Simulation summary

When O8RaSi2U (Cmcm) is calculated with DFT-r2SCAN, the mean atomic volume is 15.2 Å³ per atom.
When C6H10N4O4 (P-1) is calculated with r2SCAN+rVV10, the mean atomic volume is 8.5 Å³ per atom. As measured, it has a volume of 9.47 Å³/atom (150 K, diffraction).
When Au2Ba5Zn5 (C2/m) is calculated with DFT-r2SCAN, the mean atomic volume is 32.3 Å³ per atom.
When Fe2GaNi (I4/mmm) is calculated with DFT-r2SCAN, the mean atomic volume is 11.9 Å³ per atom. When Fe2GaNi (Fm-3m) is measured, the volume is 12.07 Å³/atom (diffraction).
We ran r2SCAN+rVV10 on C12H8B2Br2O2 (P2_1/c) and found that its mean atomic volume is 10.9 Å³ per atom.
When Ba4CaF10 (I4/m) is calculated with DFT-r2SCAN, the mean atomic volume is 18.4 Å³ per atom.
When AsBa6I3Se2 (C2/m) is calculated with r2SCAN+rVV10, the mean atomic volume is 39.3 Å³ per atom.
When NpRb3Se8Y3 (R-3m) is calculated with r2SCAN+rVV10, the mean atomic volume is 32.0 Å³ per atom.